DFT results

a hybrid's calculation of manganese's light (HSE06 ΔSCF on r2SCAN+U's structure, scaled to measurement) predicts that MgScO(BO3) (Pmc21) has a Mn²⁺ emission energy of 1.68 eV.
DFT-r2SCAN predicts that Bi7O32SrV8 (P1) (spin polarization neglected) has a cell volume per atom of 13 A^3/atom.
DFT-r2SCAN predicts that Ag3NbS4 (P-43m) has a theoretical bandgap of 1.9 eV.
PBEsol against the same mixture relaxed again gives AlAu6Ta2 (C2/m) (compare: mixture) a ΔE vs. competing-phase mixture (PBEsol) of 3 meV per atom.
r2SCAN+rVV10 predicts that GaIn5KPt3 (Pmmn) has a cell volume per atom of 24 A^3/atom.
r2SCAN+U+rVV10 predicts that H13Mn3O17P7 (P1) has an energy of exfoliation of 4.6 meV/Å^2.
DFT-r2SCAN predicts that a (021)-oriented surface of Hf3MoN6ScTi (C2) has a γ_surf of 1.9 J/m².
DFT-r2SCAN gives Pd3Al4Ge (R3m) an enthalpy of formation of -0.6 eV/atom.
DFT-r2SCAN predicts that CoK2O4Zn (Pc) has a compression modulus of 53 GPa.
DFT-HSE06 predicts that BaF5Tl (R-3) has a theoretical min. direct gap of 4.32 eV.
DFT-r2SCAN predicts that InNbO5Ti (Pnma) (spin polarization neglected) has a cell volume per atom of 14 A^3/atom.
DFT-r2SCAN gives ordered Hf0.5Zr3.5Si5Se (Amm2) an area-weighted mean surface energy from the Wulff construction of 0.61 J/m², a relative area of the most exposed facet family in the Wulff construction of 73 %, a flatness of the minimum-surface-energy crystal shape of 5.57, an elongation of the Wulff polyhedron of 1.04, an equilibrium morphology sphericity of 0.59 and a formation energy of a 5 nm nanoparticle of -0.790 eV/atom.
DFT-r2SCAN gives Co3CrFeV (P3m1) a cell volume per atom of 12 A^3/atom.
DFT-r2SCAN gives B9Cr2P13 (Amm2) a modulus of rigidity (G) of 141 GPa and an E of 319 GPa.
DFT-r2SCAN gives Al8Fe5 (I-43m) a transport spin polarisation P_t (negative for minority spin) of 0.00 %, a minimum directional plasma frequency of 1.05 eV, a highest Drude plasma frequency along any direction of 1.05 eV, a ρλ product of 60.2 10⁻¹⁶ Ω m², a ρλ figure of merit along the optimum axis of 60.2 10⁻¹⁶ Ω m² and a ρ_0λ along the worst transport axis of 60.2 10⁻¹⁶ Ω m².
DFT-r2SCAN gives P2ScZr (I41/amd) a magnetization M of 0.0 μB/atom.
DFT-r2SCAN gives KPa2P3 (P-3m1) a compression modulus of 63 GPa.
DFT-r2SCAN gives TaMo2Sb (P4/nmm) a density ρ of 10.70 g/cm^3, a decomposition energy ΔE_d (compound minus competing phases) of 144 meV per atom, a cohesion energy of 5.41 eV/atom and a density of states at the Fermi level of 0.64 per eV per atom.
DFT-HSE06 gives VO(AsO4) (P4/n) a theoretical bandgap of 3.6 eV.
DFT-HSE06 predicts that Cs5HI4 (P4/m) has a theoretical bandgap of 4.1 eV.
DFT-HSE06 gives Ba2CaI2O2 (I4/mmm) a theoretical min. direct gap of 4.49 eV.
DFT-r2SCAN gives BeFeSi (I4mm) a compression modulus of 217 GPa.
DFT-r2SCAN predicts that CuGaLaO5Sr (Cm) has a cell volume per atom of 14 A^3/atom.
r2SCAN+U+rVV10 gives a (101)-oriented surface of CuN2O6 (I41/a) (remark: may be polar) a γ_surf of 0.2 J/m².